orthorhombic lanthanum nickel oxide (LaNiO3) (Imma) by HSEsol → density of states within about 0.2 eV of the Fermi level 0.185 states/eV per atom
tetragonal intermetallic Fe4CoPdAu2 (I4/mmm), in the Fe4CoPdNi2 lattice by r2SCAN meta-GGA → density of states within about 0.2 eV of the Fermi level 0.506 states/eV per atom, spin polarisation near the Fermi level -52.73 %, largest spin moment on one atom 2.798 μB
rhombohedral yttrium carbide (Y2C) (R-3m) by HISS → density of states within about 0.2 eV of the Fermi level 0.371 states/eV per atom, mean Fermi velocity 1.960 10⁵ m/s, shear modulus (Hill average) 43.54 GPa, Young's modulus (Hill average) 109.0 GPa, elastic constant C11 180.7 GPa, elastic constant C12 44.41 GPa
rhombohedral intermetallic BaSn (R-3m) by PET-OMat-S (machine-learned potential) → formation energy -0.34 eV per atom
monoclinic YAl2BN4 (P2/m) by MS0 → hole mass (harmonic mean over directions) 0.457 m_e
tetragonal Sr5Bi2OTe (P4/mmm), at 4.5 gigapascals by PET-OMat-S (machine-learned potential) → volume 30.7 Å³ per atom
In7AlN8 (Amm2) by DFT (PBEsol) → formation energy -0.15 eV per atom
tetragonal iridium sulfide (IrS2) (P4_2/mnm) by DFT-LDA → volume 17.1 Å³ per atom; vs measured: IrS2 (Pnma): volume = 16.54 Å³/atom (diffraction)
orthorhombic ordered Hg0.75Cd0.25S0.5Se0.5 (Cmm2) by LAK → volume 29.2 Å³ per atom
monoclinic ZnMgAsO4F (C2/c) by r2SCAN meta-GGA → volume 11.2 Å³ per atom
triclinic C10H6O2 (P-1), at 0.5 gigapascals by rVV10 → electron effective mass 2.05 electron masses
rhombohedral Al5N2PAs2 (R3m) by PET-MAD-S 1.6 (machine-learned potential) → volume 16.9 Å³ per atom
monoclinic CAsF5N2OS2 (P2_1/c) by vdW-DF → formation energy -1.03 eV per atom
hexagonal ordered MoSe1.5Te0.5 (P-6m2) by TASK → electron effective mass 0.71 electron masses
tetragonal lutetium nickel carbide (LuNiC2) (P4/nmm), in the ScNiC2 lattice by PET-OMat-S (machine-learned potential) → shear modulus (Hill average) 116.8 GPa, Young's modulus (Hill average) 302.8 GPa, elastic constant C11 373.9 GPa, elastic constant C12 205.6 GPa, elastic constant C13 149.2 GPa, elastic constant C33 471.2 GPa
rhombohedral intermetallic Nb5W2 (R-3m) by HSE06 hybrid DFT → formation energy -0.02 eV per atom